First-principles data

compound, symmetry, system, lab value, method, result
tetragonal BaSeS, "P4/mbm, #127", -, -, DFT-r2SCAN, E_form -1.62 eV per atom
IOF3, P212121, -, -, r2SCAN+rVV10, D_calc 4.48 g/cc; energy above the convex hull of competing phases 6 meV/atom; atomization energy per atom 2.72 eV per atom
LaCoO3, R-3c, -, "formation enthalpy = -1232 kJ/mol (powder, 298.15 K, acid solution calorimetry)", DFT-r2SCAN, E_form -2.54 eV per atom
tetragonal TiSnF8, "P4/mmm, #123", -, -, r2SCAN+rVV10, volume 12.3 Å³/atom
monoclinic ordered Zr0.5Ti0.5O2, "P2/c, #13", -, "Zr0.5Ti0.5O2 (alloy, Pbcn): band gap = 3.65 eV (diffuse reflectance at room temperature); Zr0.5Ti0.5O2 (orthorhombic, Pbcn): density = 5.15 g/cm³ (theoretical density from unit cell)", DFT-HSE06, theoretical minimum direct band gap 4.50 eV; D_calc 4.41 g/cc; energy above the convex hull of competing phases 36 meV/atom
(Se8IBr)(IBr), P1, -, -, optB86b-vdW, D_calc 5.01 g/cc; energy above the convex hull of competing phases 37 meV/atom
orthorhombic ZrPdSb, "Pnma, #62", -, -, DFT-r2SCAN, compression modulus 139 GPa
orthorhombic LiSi2B, "C222_1, #20", -, -, DFT-r2SCAN, net spin moment 0.00 μB per atom
trigonal MnNbI6, "P312, #149", -, -, r2SCAN+U+rVV10, net spin moment 0.75 μB per atom
tetragonal ZrNi4Al8, "I4/mmm, #139", -, -, DFT-r2SCAN, net spin moment 0.00 μB per atom
monoclinic Cs2CoO3, "P2_1/m, #11", -, -, r2SCAN+U, net spin moment 0.00 μB per atom
hexagonal Ti2V3Si, "P6_3/mmc, #194", without spin polarization, -, DFT-r2SCAN, D_calc 5.30 g/cc; atomization energy per atom 4.96 eV per atom; electronic density of states at the Fermi level N(E_F) 1.095 per eV per atom